According to PBEsol, Ge3SSe2 in P-3m1 (at 3 GPa) has a V/N of 20 Å³/atom.
According to PBE0+D3(BJ), ordered Mg0.25Zn0.75O in P-4m2 has a computed electronic band gap of 3.6 eV. Experimentally, Mg0.25Zn0.75O (alloy, P63mc) has a band gap of 3.83 eV (film, optical absorption).
According to PBEsol, tetragonal perovskite barium titanium oxide (+2.4% uniaxial strain along [110]) has a ΔE vs. the undeformed cell of 5.879 meV atom⁻¹ and a uniaxial normal stress (compression negative) of 6.234 GPa.
According to LDA, Ag4Rh2HgSi in R3m (on the lattice of Li4Rh2HgSi) has a DOS near E_F (about ±0.2 eV) of 0.429 states/eV per atom.
According to PBE, In3AlP2As2 in Pmm2 (-3% biaxial strain in the (001) plane) has a V/N of 26 Å³/atom.
At the PBE level, alpha-cesium lead trichloride shows a V/N of 38 Å³/atom. As measured, it has a volume of 35.22 Å³/atom (diffraction).
According to LDA, WMoSe2Te2 in P3m1 (at 1 GPa) has an electron effective mass of 0.44 m_0.
According to PBE0, BaFCl in P4/nmm has a computed lowest direct band-gap energy E_dir of 7.551 eV.
According to PBEsol, ScCrH2 in Pmmm has a V/N of 10 Å³/atom.
According to PBEsol, Mg3CdO4 in Cm has a directionally averaged hole effective mass (harmonic mean) of 2.254 m_0.
According to PET-OMat-S+D3(BJ) (machine-learned potential), CrSi2 in P6422 (at 4.5 GPa) has a V/N of 11 Å³/atom. Experiment gives CrSi2 (P6422) at ambient pressure a volume of 12.02 Å³/atom (diffraction).
At the PBEsol level, Pt2BeGe in Fm-3m shows a formation enthalpy of -0.3 eV/atom.
According to PET-OMat-S (machine-learned potential), Cr4HfVC4 in C2/m has a minimum optical phonon frequency ω_min at the Γ point (imaginary modes negative) of 123.5 1/cm.
According to PBEsol, Na2H4NiSe2O10 in P-1 (+2% biaxial strain in the (100) plane) has a net magnetic moment μ of 0.1 μB per atom.
According to PET-OMat-S (machine-learned potential), BiInN2 in R-3m has a minimum optical phonon frequency ω_min at the Γ point (imaginary modes negative) of 24.29 1/cm.
At the r2SCAN level, SrCaHfZrO6 in F-43m shows an a-axis length of 8.221 Å, a ρ_calc of 5.899 g/cm^3, an average nearest-neighbour interatomic distance of 2.219 Å, a smallest first-neighbour distance of hafnium of 2.044 Å and a longest center-to-vertex distance in the Hf coordination polyhedron of 2.044 Å.
According to PBE+rVV10L, PbSiN2 in P3m1 (+1% biaxial strain in the (0001) plane, other dimensions held) has a directionally averaged hole effective mass (harmonic mean) of 0.448 m_0.
At the PBE+D3 level, In4GaP3As2 in R3m (remark: doubtful) shows an elastic stiffness c44 of 26.23 GPa, a ν_VRH of 0.292, a Vickers hardness H_V from an empirical formula of 4.280 GPa, a longitudinal wave speed c_L in a polycrystal of 4.464 km/s, a polycrystalline transverse sound velocity of 2.420 km/s and an elastic Debye temperature θ_D of 269.7 K.
At the optB88-vdW level, AsSbSeTe2 in R3m shows a computed electronic band gap of 0.3 eV.
At the PBEsol level, ordered Sn0.5Ge0.5 in F222 shows a V/N of 23 Å³/atom.
According to PBEsol, BaSr2Nb3O9 in P4/mmm has a V/N of 13 Å³/atom.
At the CHGNet 0.3.0 (machine-learned potential) level, Ta2CrV2N5 in P3m1 shows a V/N of 10 Å³/atom.
At the PBEsol level, Ti2NbTa2C5 in R3m (at 1.5 GPa) shows a V/N of 11 Å³/atom.
At the revPBE level, D022 Mn3Ga in I4/mmm shows a formation enthalpy of -0.1 eV/atom.